DFT results

chalcopyrite CuGaTe2 (#122), under uniaxial strain of +2% in the [100] direction
functional: HISS+SOC
theoretical minimum direct band gap: 1.507 eV
elastic strain energy: 1.763 meV atom⁻¹
longitudinal stress in uniaxial tension (+) or compression (−): 1.050 GPa
experiment: unstrained CuGaTe2 (chalcopyrite, I-42d): band gap = 1.23 eV

MgHgZnSe3 (#156), -3% biaxial strain parallel to (11-20)
functional: DFT-PBEsol
elastic strain energy: 11.59 meV atom⁻¹
average in-plane normal stress (+ tensile, − compressive): -2.356 GPa

Be2Si2P3Sb (#5)
functional: SCAN+rVV10
conduction-band effective mass: 0.28 mₑ

Y2Si3 (Imm2)
functional: r2SCAN-L
atomic volume: 21.3 Å³/atom

ScNi4Cu (#216)
functional: HISS
remark: without LO-TO splitting
highest phonon wavenumber at q = 0 (without LO–TO splitting): 397 cm⁻¹

KAg2PSe4 (#121), lattice parameters set to KAg2PS4 values
functional: DFT-PBEsol
theoretical E_g: 0.77 eV

CaEu2La3Zn3In3 (#44)
functional: PET-OMat-S (machine-learned potential)
G_VRH: 18.27 GPa
VRH-averaged elastic modulus E: 47.26 GPa
highest phonon frequency at q = 0 for the cell used in the calculation: 158.3 cm⁻¹
energy of mixing ΔE_mix (reference states: CaLaZnIn and EuLaZnIn, both in space group F-43m): 3.690 meV atom⁻¹
Voigt-Reuss-Hill Poisson ratio ν_VRH: 0.293
longitudinal sound velocity v_l (polycrystalline): 3.165 km s⁻¹

Mg2PbO4 (#227)
functional: DFT-HSE06
elastic modulus C44: 94.37 GPa
Voigt-Reuss-Hill Poisson ratio ν_VRH: 0.318
longitudinal sound velocity v_l (polycrystalline): 5.905 km s⁻¹
v_t (polycrystal): 3.052 km s⁻¹
Debye temperature from elastic constants: 446.3 K

LiTaRuSi (#216)
functional: DFT-PBEsol
atomic volume: 13.4 Å³/atom

RbKIn2PbSn (#44)
functional: MACE-MPA-0 (machine-learned potential)
G_VRH: 7.61 GPa
VRH-averaged elastic modulus E: 19.42 GPa
highest phonon frequency at q = 0 for the cell used in the calculation: 111.5 cm⁻¹
energy of mixing ΔE_mix (reference states: Rb2In2PbSn and K2In2PbSn, both in space group P4mm): 0.879 meV atom⁻¹
Voigt-Reuss-Hill Poisson ratio ν_VRH: 0.276
longitudinal sound velocity v_l (polycrystalline): 2.200 km s⁻¹

2H-YCuO2 (#194), under uniaxial strain of +0.8% in the [0001] direction
functional: DFT-PBEsol
static relative permittivity: 11.1

In4Te3 (#166)
functional: r2SCAN+SOC
enthalpy of formation: -0.34 eV/atom
experiment: In4Te3 (Pnnm): formation enthalpy = -235.5 kJ/mol, or -0.3487 eV/atom (powder, 298.15 K, bomb calorimetry of the reaction with Te to InTe)